- theta-aluminum(III) oxide, Rh_Al defect (6-fold site), 1 of 24 replaced: r2SCAN meta-GGA calculated maximum gap around the Fermi energy 2.972 eV, calculated ε(lowest unoccupied) − ε(highest occupied) 2.972 eV [expt.: undoped Al2O3 (θ, C2/m): band gap = 7.4 eV]
- bismuth platinate pyrochlore, Ga_Pt defect, 1 of 8 replaced: r2SCAN meta-GGA calculated maximum gap around the Fermi energy 1.076 eV, calculated ε(lowest unoccupied) − ε(highest occupied) 0.000 eV
- Bi2Se3O10 (C2/c), Sb_Bi defect, 1 of 4 replaced: MS1 calculated maximum gap around the Fermi energy 3.863 eV, calculated ε(lowest unoccupied) − ε(highest occupied) 3.863 eV
- InGa3Al2N6 (Pmm2), C substituting for N (site 2 of 4), 1 in 12: HSE06 hybrid DFT (remark: doubtful: the moment doesn't fit the electron count, so bands are partly filled on this k-mesh) calculated maximum gap around the Fermi energy 1.879 eV, calculated ε(lowest unoccupied) − ε(highest occupied) 0.000 eV, total magnetization of the cell 0.778 Bohr magnetons, maximum spin magnetic moment on a single atom 0.218 Bohr magnetons
- Pb6SnS3Se4 (P1), neutral Se_S defect (next to 4 Pb and 2 Sn), 28 atoms per supercell: PBEsol0+SOC (remark: doubtful: the k-mesh, or the interpolation on it, may be too coarse) calculated maximum gap around the Fermi energy 0.266 eV, calculated ε(lowest unoccupied) − ε(highest occupied) 0.266 eV
- hexagonal delafossite YCuO2: HSEsol calculated maximum gap around the Fermi energy 3.906 eV, calculated ε(lowest unoccupied) − ε(highest occupied) 3.906 eV [expt.: YCuO2 (phase not stated): optical gap = 3.5 eV]
- hexagonal BaTiO3 (P63/mmc), Na substituting for Ba (site 1 of 2), 1 in 6: HSE06 hybrid DFT (remark: doubtful) calculated maximum gap around the Fermi energy 1.594 eV [expt.: undoped BaTiO3 (tetragonal, P4mm): band gap = 3.26 eV (298 K)]
- Rb2Sb2SSe3 (P1), I substituting for Se (site 1 of 3), 1 in 12: DD-RSH-CAM calculated maximum gap around the Fermi energy 1.761 eV, calculated ε(lowest unoccupied) − ε(highest occupied) 1.761 eV, total magnetization of the cell 1 Bohr magnetons, maximum spin magnetic moment on a single atom 0.310 Bohr magnetons
- rock-salt silver monobromide (Fm-3m), neutral v_Br defect, 32 atoms per supercell: GFN1-xTB (tight binding) calculated maximum gap around the Fermi energy 1.720 eV, calculated ε(lowest unoccupied) − ε(highest occupied) 0.000 eV [expt.: undoped AgBr (Fm-3m): band gap = 2.5 eV (powder, UV-vis diffuse reflectance)]
- NbSe2Br2 (C2/m), P_Se defect (site 1 of 2), 1 of 20 replaced: HSE06+D3(BJ) calculated maximum gap around the Fermi energy 1.193 eV, calculated ε(lowest unoccupied) − ε(highest occupied) 1.193 eV, total magnetization of the cell 1 Bohr magnetons, maximum spin magnetic moment on a single atom 0.380 Bohr magnetons
- Rb3Na2AuSb2 (R-3m): mBEEF calculated maximum gap around the Fermi energy 1.259 eV, calculated ε(lowest unoccupied) − ε(highest occupied) 1.259 eV
- Si (P2221), neutral H interstitial, 72-atom cell: r2SCAN+rVV10 calculated maximum gap around the Fermi energy 0.346 eV, calculated ε(lowest unoccupied) − ε(highest occupied) 0.346 eV [expt.: undoped Si (phase not stated): band gap = 1.12 eV (indirect, intrinsic)]
- In2Al5As6Sb (Cm): HSE06 hybrid DFT calculated maximum gap around the Fermi energy 1.676 eV, calculated ε(lowest unoccupied) − ε(highest occupied) 1.676 eV
- Mg3Al2Se6 (R3), neutral v_Se defect (site 1 of 4), 33 atoms per supercell: HSEsol calculated maximum gap around the Fermi energy 2.767 eV, calculated ε(lowest unoccupied) − ε(highest occupied) 2.767 eV
- InGaSe2 (P-6m2): DD-r2SCANH calculated maximum gap around the Fermi energy 1.579 eV, calculated ε(lowest unoccupied) − ε(highest occupied) 1.579 eV
- Cd5Zn2STe6 (P1), neutral S_i defect, 28 atoms per supercell: GW (G₀W₀@r2SCAN) calculated maximum gap around the Fermi energy 1.344 eV, calculated ε(lowest unoccupied) − ε(highest occupied) 1.344 eV